DFT results

DFT-PBE gives zinc-blende CdSe(110) surface (13.1-Å-thick slab) an E_vac − E_CBM of 4.58 eV. Measurements on CdSe (P63mc) find an electron affinity of 4.95 eV (approximate value). DFT-PBEsol gives a 2D form of WS2 an E_vac − E_CBM of 3.92 eV. PBE+D3(BJ) gives the (110) surface of zinc-blende InP (F-43m) (6.3 Å film) an E_vac − E_CBM of 4.57 eV. As measured, it has an electron affinity of 4.38 eV (single crystal, (110) face, photoelectric threshold minus gap). DFT-PBEsol predicts that SrCaOsH6(110) surface (F-43m, cubic) (5.2-Å-thick slab) has an E_vac − E_CBM of 1.69 eV. PBE+D3(BJ) gives a 2D form of BaSrF2I2 an E_vac − E_CBM of 2.30 eV. DFT (LDA) predicts that BaAg2SnS4(010) surface (I222, orthorhombic) (3.6-Å-thick slab) has an E_vac − E_CBM of 4.11 eV. DFT-PBEsol predicts that ordered AlP0.5As0.5(11-20) surface (P3m1, trigonal) (9.8-Å-thick slab) has an E_vac − E_CBM of 4.00 eV. revPBE gives a slab cut parallel to the (001) plane of AlN (thickness t ≈ 10 Å) an E_vac − E_CBM of 1.32 eV. rSCAN gives GaAlNP(11-20) surface (P3m1, trigonal) (10.6-Å-thick slab) an E_vac − E_CBM of 4.65 eV. DFT-PBE predicts that a sheet of CrBr3 has an E_vac − E_CBM of 4.48 eV. DFT-PBE gives a 2D form of α-GeSe (Pnma, orthorhombic) (2L) an E_vac − E_CBM of 3.53 eV. Measurements on GeSe (Pnma) find an electron affinity of 4.27 eV (ionisation energy less the band gap). PW91 predicts that a sheet of SnGeBi4Te8 (C2/m) (1 layer) has an E_vac − E_CBM of 4.04 eV.